PET-MAD-S 1.6 (machine-learned potential) gives 2H-Si (ε_[0001] = +0.5%, uniaxial) (remark: without LO-TO splitting) a highest zone-center phonon frequency of 507 cm⁻¹. As measured, unstrained Si (4-layer polytype, P63/mmc) has a highest zone-centre phonon of 516 cm⁻¹ (powder, Raman at room temperature).
DFT (r2SCAN) predicts that HfTaZn (Fmmm) has a density of states within about 0.2 eV of the Fermi level of 0.799 states/eV per atom, a Drude plasma energy (mean over directions) of 3.699 eV and a resistivity times mean free path, ρλ (mean over directions) of 13.44 10⁻¹⁶ Ω m².
r²SCAN+D3(BJ) gives Ag₂TeBr₆ (R3̄) a volume of 29.3 Å³ per atom.
SevenNet-l3i5 (machine-learned potential) gives BaSrCu₂Cr₂As₄ (C222) a transverse speed of sound in a polycrystal of 1.882 km/s and an elastic Debye temperature of 226.6 K.
CAM-B3LYP gives stannite-type Ag₂ZnSnS₄ a theoretical band gap of 4.08 eV.
DFT (PBEsol) predicts that ScSbTe (P4/nmm) has a volume of 25.9 Å³ per atom.
LDA (VWN) predicts that HfPd₂Ni (I4/mmm) has a theoretical band gap of 0.00 eV.
PET-OMAD-S (machine-learned potential) predicts that AlAgCu₄ (F4̄3m) has a longitudinal speed of sound in a polycrystal of 4.732 km/s, a transverse speed of sound in a polycrystal of 2.200 km/s and an elastic Debye temperature of 313.6 K.
hybrid DFT (HSE06) gives B1 AlN ((111)-plane biaxial strain: -1.5%) a theoretical smallest direct gap of 7.658 eV. Experiment gives AlN (F-43m) a smallest direct gap of 5.93 eV (film, spectroscopic ellipsometry).
rVV10 predicts that ZrTe₂ (P6₃mc) has a volume of 31.9 Å³ per atom.
DFT (PBEsol) gives double perovskite Sr₂AlNbO₆ a formation energy of -3.15 eV per atom.
r²SCAN+rVV10 gives Hf₃BN₂ (Immm) ((001)-plane biaxial strain: -0.75%) a density of states within about 0.2 eV of the Fermi level of 0.209 states/eV per atom, an energy relative to the unstrained cell of 2.385 meV/atom and a mean in-plane stress, positive in tension of -4.231 GPa.
DFT (PBEsol) predicts that Pt5Cu (P4/mmm) has a resistivity times mean free path, ρλ (along c) of 6.894 10⁻¹⁶ Ω m².
HSE12 predicts that A15 Fe (Pm3̄n) has a volume of 12.9 Å³ per atom. Experiment gives Fe (Im-3m) a volume of 11.70 Å³/atom (8 K, diffraction).
DFT (PBEsol) gives Au3TlTiS4 (P-43m) a mean electronic relative permittivity of 8.981, a long-wavelength refractive index (mean over directions) of 2.997 and a birefringence (extraordinary less ordinary index) of 0.000.
PET-MAD-S 1.6+D3(BJ) (machine-learned potential) predicts that In8P4As3Sb (P3m1) has a volume of 27.4 Å³ per atom.
hybrid DFT (HSE06) gives AlAsO4 (P21) (on the lattice of AlPO4) a mean distance to the nearest neighbour of 1.670 Å and a mean distance from the As site to its 4 nearest neighbours of 1.663 Å.
hybrid DFT (HSE06) predicts that RbO₂Cl (C2/c) has a formation energy of -0.65 eV per atom.
DFT (PBEsol) gives MgZnSn (P6₃mc) an elastic constant C33 of 91.03 GPa, an elastic constant C44 of 24.60 GPa, a Drude plasma energy (mean over directions) of 4.895 eV, a Drude plasma energy (in the basal plane) of 5.115 eV, a Drude plasma energy (along c) of 4.423 eV and a resistivity times mean free path, ρλ (mean over directions) of 17.30 10⁻¹⁶ Ω m².
PBEsol+D3(BJ) predicts that AgSn₂ (Fm3̄m) ((111)-plane biaxial strain: +1.6%) (remark: doubtful) has an energy relative to the unstrained cell of -0.059 meV/atom.
DFT (LDA) predicts that Mg₂SCl₂ (R3̄m) has a formation energy of -2.08 eV per atom.
r²SCAN+rVV10 predicts that Sc3Zr (P4/mmm) has a theoretical band gap of 0.00 eV.
PET-OMat-S (machine-learned potential) gives Hf2SiGeO8 (I-4m2) a mean lattice thermal conductivity at 300 K of 10.31 W/(m K), a lattice thermal conductivity across the c axis at 300 K of 9.351 W/(m K), a lattice thermal conductivity along the c axis at 300 K of 12.24 W/(m K) and a mean lattice thermal conductivity at 300 K with a single isotope of each element of 10.38 W/(m K).
PBEsol+SOC gives SrMgCu2Ge2 (P-3m1) (on the lattice of SrMgZn2Ge2) a density of states within about 0.2 eV of the Fermi level of 0.489 states/eV per atom.